Calculated properties

Task: estimate the PET-OMat-S+D3(BJ) (machine-learned potential) result for a neutral Cd vacancy (next to 1 S and 3 Se) in Cd4S2SeTe (R3m) (32-atom cell, from the pure elements).
Answer: ΔEf 2.8 eV

Experiment gives Ca2ZnN2 (I4/mmm) a volume of 16.26 Å³/atom (diffraction).
Q: What does MACE-MPA-0 (machine-learned potential) give for Ca2ZnN2 (I4/mmm, no. 139)?
A: The cell volume per atom is 16 Å3/atom.

Q: What does PBEsol give for InGa2P2As (Imm2, no. 44)?
A: The hole effective mass (harmonic mean over directions) is 0.130 m₀, the G_VRH is 40.84 GPa, the E_Hill is 103.4 GPa, the Poisson's ratio (Voigt–Reuss–Hill average) is 0.266 and the estimated Vickers hardness (empirical correlation) is 6.167 GPa.

Task: estimate the rev-vdW-DF2 result for a neutral O self-interstitial in Mg2H2O3 (P-3m1, no. 164) (28-atom supercell, referenced to the pure elements).
Answer: ΔEf 1.3 eV

Q: What does PBE+D3(BJ) give for SrCu2Ga (R-3m, no. 166)?
A: The electronic DOS in a window of about ±0.2 eV centered on the Fermi energy is 0.474 states/eV per atom and the mean magnitude of the group velocity on the Fermi surface is 6.318 10⁵ m/s.

Q: What does LDA give for the (111) surface of Na2PtH6 (Fm-3m) (12.5 Å film)?
A: The electron affinity is 2.4 eV.

Task: estimate the PBE result for neutral antisite C on the Si sublattice (site 1 of 3) in TaSi3C4 (P3m1, no. 156) (32-site supercell).
Answer: average outward displacement of the defect's nearest neighbors -0.222 Å and maximum atomic displacement in the host lattice 0.233 Å

Task: estimate the MACE-MPA-0+D3(BJ) (machine-learned potential) result for a neutral Mo vacancy defect (site 3 of 4) in Mo4SSe7 (Cm, no. 8) (24-atom supercell, referenced to the pure elements).
Answer: ΔEf 4.1 eV

Q: What does PBE give for the (001) surface of TiGeO4 (P-421m) (5.9 Å film)?
A: The ionization energy is 7.7 eV.

Q: What does PBE give for ZrNbZn2 (Amm2, no. 38)?
A: The electronic DOS in a window of about ±0.2 eV centered on the Fermi energy is 1.126 states/eV per atom and the mean magnitude of the group velocity on the Fermi surface is 2.764 10⁵ m/s.

Task: estimate the rVV10 result for a nanosheet of MoSSe (Pnma, no. 62) (layer number N = 1).
Answer: electron affinity 4.2 eV

Q: What does r2SCAN give for a TiTaC2(110) slab (P4/mmm, no. 123) (11.0-Å-thick slab)?
A: The surface energy σ is 1.7 J/m².

Task: estimate the PBE+D3(BJ) result for a nanosheet of BiSbSTe2 (R3m, no. 160) (3-layer stack) (remark: doubtful).
Answer: electron affinity 5.9 eV

Task: estimate the WC result for the (100) surface of Fe2As (P4/nmm) (7.1 Å film) (remark: doubtful: it includes the strain energy of another functional's geometry).
Answer: surface energy σ 2.1 J/m²

Q: What does PBE give for a B20 MnSi(001) slab (P213, no. 198) (4.5-Å-thick slab)?
A: The electronic DOS in a window of about ±0.2 eV centered on the Fermi energy is 0.629 states/eV per atom, the spin polarization near EF is -18.70 % and the largest on-site spin moment is 2.799 μ_B.

Task: estimate the PET-OMat-S (machine-learned potential) result for a neutral Cu vacancy defect in Al2Cu (P-3m1, no. 164) (27-site supercell, μ_Al at the Al-rich limit).
Answer: ΔEf 0.5 eV

Task: estimate the r2SCAN result for the (0001) surface of PrH3O3 (P63/m) (3.7 Å film).
Answer: magnetic moment per atom 0.3 Bohr magnetons per atom

As measured, GaAlO3 (alloy, R-3c) has a band gap of 6.45 eV (film, XPS energy-loss onset).
Task: estimate the r2SCAN+D3(BJ) result for GaAlO3 (Cm).
Answer: calculated electronic band gap 4.0 eV

Task: estimate the PBEsol result for the (11-20) surface of RuIr (P-6m2) (8.2 Å film).
Answer: work function 4.9 eV

Task: estimate the WC result for the (11-20) surface of Sn2GeSeTe2 (P3m1) (4.3 Å film).
Answer: electron affinity 3.8 eV

Task: estimate the WC result for a W substitutional on Nb in NbP (I41md, no. 109) (1-in-18 replacement) (remark: doubtful: it includes the strain energy of another functional's geometry).
Answer: substitutional energy 1.0 eV

Task: estimate the PET-MAD-S 1.6 (machine-learned potential) result for a Sb substitutional on S (next to 3 Mo) in TiMoS4 (P-6m2, no. 187) (1-in-16 replacement) (remark: doubtful: it includes the strain energy of another functional's geometry).
Answer: substitutional energy 2.0 eV

In experiments on ScAlO3 (Pnma), the bulk modulus is 218 GPa (isothermal equation of state from diffraction to 5.2 GPa).
Task: estimate the PBEsol result for ScAlO3 (R3c, no. 161).
Answer: compression modulus 191 GPa

Q: What does PBE give for a nanosheet of TiSnSe4?
A: The work function is 5.7 eV.

When ZnTe (P63mc) is measured, the optical gap is 3.13 eV (nanostructure, 1.5 nm, (11-20) face, UV-Vis absorption).
Task: estimate the HSE06@PBE result for the (11-20) surface of wurtzite ZnTe (P63mc) (10.7 Å film).
Answer: calculated min. direct gap 2.823 eV

Experiment gives NiSi (Pnma) a formation enthalpy of -20.5 kcal/mol (298 K, listed as formation energy).
Q: What does PBE give for MnP-type NiSi (Pnma)?
A: The ΔEf is -0.5 eV/atom.

Q: What does r2SCAN give for Li2TaNbO6 (R-3, no. 148)?
A: The calculated electronic band gap is 3.2 eV.

Experimentally, undoped Al2SiO5 (Pnma) has a band gap of 9.1 eV (single crystal, XPS valence edge plus core-level electron energy loss onset).
Task: estimate the PBEsol result for Sn substituting for Al (4-fold site) in sillimanite (Al2SiO5) (Pnma) (1 in 8).
Answer: calculated widest band gap in the vicinity of the Fermi level 2.126 eV and calculated E_gap (HOMO-LUMO) 0.230 eV

Task: estimate the MACE-MPA-0 (machine-learned potential) result for Sn2PbS2Se (Cmcm).
Answer: max. Γ phonon freq. (computed cell) 181.2 cm-1

Task: estimate the PBEsol result for a F substitutional on O (site 3 of 8) in SnSiO4 (P21, no. 4) (1-in-16 replacement).
Answer: unit-cell parameter a 7.535 Å, lattice constant b 7.562 Å, lattice parameter c 7.539 Å, average of the 2 shortest interatomic distances from the doping site 1.773 Å and relative change in volume per atom 1.867 %

In the lab, Ga0.2In0.8As (alloy, F-43m) shows a band gap of 0.51 eV (film, 300 K, direct; epitaxial single crystal on (100) GaAs, n = 1e17-1e18 cm-3, electroreflectance).
Task: estimate the HSE06+D3(BJ)-ATM result for an In4GaAs5(100) slab (Imm2, no. 44) (8.6-Å-thick slab).
Answer: calculated electronic band gap 1.4 eV

In experiments on PtTe2 (P-3m1), the formation enthalpy is -81 kJ/mol, or -0.28 eV/atom (powder, 298.15 K, calorimetry).
Q: What does PBE give for moncheite (PtTe2) (remark: doubtful: it includes the strain energy of another functional's geometry)?
A: The ΔEf is -0.4 eV/atom.